Computed values

We ran HSE12s on Cd3HfSe2Br6 [P21/c] and found that its computed direct gap Eg,dir is 3.314 eV.
We ran DFT-LDA on double perovskite Ba2DySbO6 and found that its net spin moment is 0.50 μB per atom.
We ran DFT (r2SCAN) on Cs3KRb2Se6 [No. 44] and found that its conduction-band effective mass is 0.70 m0.
We ran hybrid DFT (HSE06) on Y3Hg2Al7 [R-3m] and found that its average DOS within approximately ±0.4 eV of the Fermi level is 0.281 states/eV per atom.
When ordered Si0.5Ge0.5 [No. 187] ((10-10) in-plane biaxial strain of +1.5%, no out-of-plane cell relaxation) is calculated with GLLB-SC, the mh* (harmonic average over directions) is 0.183 m0.
We ran DFT (PBEsol) on LaY2ScP4 [No. 74] (-0.75% equibiaxial strain in (001)) and found that its strain energy per atom is 1.433 meV atom⁻¹ and its mean in-plane stress σ∥ (positive = tensile) is -1.334 GPa.
When ErP [Fm-3m] (+1.2% biaxial strain in the (110) plane) is calculated with DFT (r2SCAN) (remark: not the ground state), the average volume per atom is 22.6 Å³/atom.
When GeS2 [No. 194] is calculated with HSE06+D3(BJ) (remark: doubtful: it includes the strain energy of another functional's geometry), the ΔEf is 0.03 eV per atom. As measured, GeS2 (phase not stated) has a formation enthalpy of -125.4 kJ/mol (298 K).
We ran r2SCAN+D3(BJ) on Hf3VS8 [No. 166] and found that its average DOS within approximately ±0.4 eV of the Fermi level is 0.270 states/eV per atom, its spin polarisation near the Fermi level is 80.19 % and its largest local magnetic moment (spin contribution) is 1.158 μB.
When C12H4I4O2S4 [No. 2] is calculated with rVV10, the lowest q = 0 optical phonon frequency ν_opt (minus sign if imaginary) is 36.73 1/cm.
When ordered Hf0.75Zr0.25O2 [No. 111] is calculated with M06-SX, the computed bandgap energy is 6.68 eV.
When GeSi5 [No. 13] (+3% equibiaxial strain in (001)) is calculated with BEEF-vdW, the computed bandgap energy is 0.29 eV.
We ran HSE06+D3 on CaAgTeCl [R-3m] and found that its average volume per atom is 26.3 Å³/atom.
We ran TPSS on W3Cr3C2N4 [No. 156] and found that its net spin moment is 0.54 μB per atom.
When RbIrS2 [No. 194] is calculated with hybrid DFT (HSE06), the average volume per atom is 20.9 Å³/atom.
When B2PAs [No. 160] (+1.2% equibiaxial strain in (10-10)) is calculated with GFN1-xTB (tight binding), the computed direct gap Eg,dir is 2.658 eV.
We ran DFT (PBEsol) on TiCo5Ni4 [No. 123] and found that its density ρ is 8.781 g/cm³, its avg. NN distance rNN is 2.414 angstrom, its unit cell dimension a is 2.917 angstrom, its cell length c is 12.83 angstrom and its ⟨d⟩ from the Ni site to its 14 NNs is 2.576 angstrom.
We ran BEEF-vdW on Zn6S2Te3Se [P1] (at 2 GPa) and found that its computed bandgap energy is 1.32 eV.
When Fe2Co7 [No. 162] is calculated with OFR2, the net spin moment is 1.87 μB per atom.
When C14H12Ag2F6N4O4 [No. 2] is calculated with HSE06+D3(BJ), the average volume per atom is 10.6 Å³/atom. When it is measured, the volume is 10.90 Å³/atom (293 K, diffraction).
When ordered In0.75Al0.25P [No. 166] (ε = +3% along [0001], all other strain components zero) is calculated with OFR2 (remark: doubtful), the average DOS within approximately ±0.2 eV of the Fermi level is 0.508 states/eV per atom.
We ran DFT (PBEsol) on FeCo4Cu3 [No. 47] (+1% equibiaxial strain in (100)) and found that its distance from Fe to its farthest first-shell neighbor is 2.509 angstrom and its lattice strain Δd/d0 of the (100) planes is -1.360 %.
When Fe3CoNi12 [P4/mmm] is calculated with PET-OMat-S (machine-learned potential), the average volume per atom is 11.0 Å³/atom.
When Ti3Nb3Pb2 [R32] is calculated with DFT-LDA, the net spin moment is 0.00 μB per atom.
When C3H9ClSi [P21/m] is calculated with HSE06+D3, the average volume per atom is 11.2 Å³/atom. Experiment gives it a volume of 11.72 Å³/atom (157 K, diffraction).
When Sc2SbS [R-3m] is calculated with SevenNet-l3i5 (machine-learned potential), the bulk modulus K is 89 GPa.
We ran DFT (r2SCAN) on GeSnC [I41md] and found that its average DOS within approximately ±0.2 eV of the Fermi level is 0.298 states/eV per atom.
When La4Tl3 [R-3] is calculated with DFT (PBEsol), the average volume per atom is 30.1 Å³/atom.
When a 2D form of Hg6TeS3Se2 (in-plane εxx = εyy = +1.6%) is calculated with SCAN (remark: doubtful), the CBM depth below vacuum is 5.03 eV.
When BaLaAgSe3 [No. 11] is calculated with DFT (r2SCAN), the average volume per atom is 30.5 Å³/atom.
We ran HSE06@PBE on YInN2 [No. 12] and found that its computed direct gap Eg,dir is 2.389 eV.
When C2H10N2OTe3W [No. 14] is calculated with HSE06+D3, the average Te-site bond length (first coordination sphere) is 2.670 angstrom.